Simulation summary

We ran DFT-PBEsol on CHfSiO6 (P1) and found that its m_e* is 1.86 mₑ.
In the lab, unstrained ZnSe (cubic, F-43m) shows an electronic permittivity of 5.9 and a refractive index of 2.6 (single crystal, at 633 nm). We ran DFT-PBEsol on sphalerite zinc selenide (biaxially strained by +1% in the (001) plane) (remark: doubtful) and found that its ε_∞ (isotropic average) is 7.511 and its long-wavelength index of refraction (isotropic average) is 2.741.
When SnSi3O8 (C2) is calculated with rigid-ion Morse (force field), the G_VRH is 21.68 GPa, the aggregate Young's modulus Y (VRH) is 37.70 GPa, the Poisson's ratio (Voigt–Reuss–Hill average) is -0.131, the polycrystalline P-wave velocity is 3.541 km s⁻¹, the isotropic aggregate V_S is 2.645 km s⁻¹ and the Debye temperature (elastic) is 344.9 K.
When tetragonal Sr2H2ClBr (P4mm) (pressure: 8 GPa) is calculated with GW (G₀W₀@LDA), the calculated band-gap energy is 5.26 eV.
We ran DFT-PBEsol on Mn3PtCu2Sb3 (P3m1) and found that its volume is 18.4 Å3/atom.
We ran PBE0@PBE on monoclinic LuAP (LuAlO3) (C2/m) and found that its calculated smallest direct gap is 6.782 eV.
When InAl2Sb2As (P3m1) (at 6 GPa) is calculated with PBE0@PBE, the calculated smallest direct gap is 1.840 eV.
In the lab, W (Im-3m) shows a shear modulus of 152 GPa (single crystal, same in all crystal directions), a Young's modulus of 405 GPa (293 K), a C11 of 521 GPa (single crystal) and a C12 of 205 GPa (bcc). We ran SCAN on α-tungsten and found that its density of states N(E) averaged over approximately E_F ± 0.2 eV is 0.408 states/eV per atom, its average Fermi velocity is 9.072 10⁵ m/s, its G_VRH is 156.0 GPa, its aggregate Young's modulus Y (VRH) is 406.2 GPa, its C11 is 588.6 GPa and its C12 is 219.7 GPa.
We ran DFT-PBEsol on orthorhombic ordered Ba0.5Ca0.5TiO3 (Amm2) and found that its m_e* is 0.67 mₑ.
We ran DFT-PBEsol on CdZnSSe (P3m1) (at 6 GPa) (remark: without LO-TO splitting) and found that its highest Γ-point phonon frequency is 314 cm^-1.
We ran MACE-MPA-0 (machine-learned potential) on HgCr2S4 (Fd-3m) and found that its formation enthalpy is -0.56 eV/atom.
Experiment gives PtSe2 (1T, P-3m1) a band gap of 0.62 eV (film, bilayer, scanning tunneling spectroscopy). When 1T-platinum diselenide (P-3m1) (uniaxial [0001] strain of +2%) is calculated with DFT (LDA), the calculated band-gap energy is 0.00 eV.
We ran DFT-PBE on NaCoO2 (P-3m1) and found that its volume is 9.9 Å3/atom.
When monoclinic Sn3TiS4Se4 (C2/m) (biaxially strained by +1% in the (010) plane) is calculated with DFT (r2SCAN), the volume is 24.9 Å3/atom.
We ran DFT-PBEsol on rhombohedral NiCo7Si8 (R3) (biaxially strained by +1.5% in the (0001) plane) and found that its unit-cell parameter a is 6.301 Å, its c-axis lattice parameter is 15.09 Å, its density ρ is 6.683 g/cc, its mean NN distance is 2.314 Å, its min. Co–1NN distance is 2.291 Å and its maximum distance from Co to its first-shell neighbors is 2.773 Å.
When trigonal zinc silicon nitride (ZnSiN2) (P3m1) is calculated with B3LYP, the calculated band-gap energy is 2.48 eV.
We ran DFT-PBE on RbYOTe (Pmm2) (-1.5% biaxial strain in the (001) plane) and found that its volume is 34.3 Å3/atom.
When a free-standing 2D crystal of GST124 (GeSb2Te4) is calculated with DFT-PBEsol, the calculated smallest direct gap is 0.533 eV.
When GeSi2 (Imm2) (at 0.5 GPa) is calculated with GW (G₀W₀@PBE), the calculated smallest direct gap is 1.550 eV.
We ran DFT (LDA) on tetragonal SnZrSr2O6 (P4/mmm) and found that its density ρ is 5.942 g/cc, its mean NN distance is 2.189 Å, its unit-cell parameter a is 4.077 Å, its c-axis lattice parameter is 8.087 Å and its avg. NN distance at the Zr site (6 neighbors) is 2.041 Å.
We ran revPBE on trigonal CSi3O8 (P3) (remark: doubtful: it includes the strain energy of another functional's geometry) and found that its formation enthalpy is -2.12 eV/atom.
We ran LAK on monoclinic NiPt3Si4 (Pm) (biaxially strained by -1% in the (010) plane) and found that its density of states N(E) averaged over approximately E_F ± 0.2 eV is 0.247 states/eV per atom.
We ran DFT (r2SCAN) on hexagonal VTi6SiC4 (P-6m2) and found that its formation enthalpy is -0.81 eV/atom.
We ran DFT (LDA) on tetragonal Zn2SnPAs (P4mm) (remark: doubtful: it includes the strain energy of another functional's geometry) and found that its formation enthalpy is 0.09 eV/atom.
When orthorhombic ScYbSi2 (Amm2) (biaxially strained by +1.5% in the (100) plane) is calculated with DFT-PBE, the unit-cell parameter a is 3.722 Å, the unit cell dimension b is 4.277 Å, the c-axis lattice parameter is 10.54 Å, the density ρ is 5.426 g/cc, the mean NN distance is 2.668 Å and the min. Si–1NN distance is 2.429 Å.
When tetragonal NbVO4 (P-4m2) is calculated with MS2, the density of states N(E) averaged over approximately E_F ± 0.2 eV is 0.075 states/eV per atom, the spin polarization around the Fermi energy is 70.84 % and the largest atomic spin magnetic moment is 1.760 Bohr magnetons.
We ran SCAN on PdSe (F-43m) and found that its density of states N(E) averaged over approximately E_F ± 0.2 eV is 0.841 states/eV per atom and its average Fermi velocity is 6.677 10⁵ m/s.
We ran rSCAN on rock salt hafnium nitride (biaxially strained by +1% in the (001) plane) and found that its density of states N(E) averaged over approximately E_F ± 0.2 eV is 0.289 states/eV per atom and its average Fermi velocity is 11.25 10⁵ m/s.
Experimentally, unstrained CuAlO2 (R-3m) has a static permittivity of 5.5 (single crystal, along c, polarized infrared reflectance). When 2H delafossite copper aluminum oxide (under biaxial strain of +2.4% in the (0001) plane, other dimensions fixed) is calculated with DFT (r2SCAN), the total (electronic + ionic) dielectric constant is 9.2.
When Ga3Al3Sb3Bi2As (Cm) (at 6 GPa) is calculated with DFT-PBEsol, the hole effective mass m_h* harmonically averaged over directions is 0.110 mₑ.
When tetragonal ordered Hf0.25Zr0.75O2 (P-4m2) (biaxially strained by -3% in the (001) plane) is calculated with AM05, the m_e* is 0.92 mₑ.
When cubic ZnNi4VO8 (F-43m) is calculated with PBE+U, the unit-cell parameter a is 8.397 Å.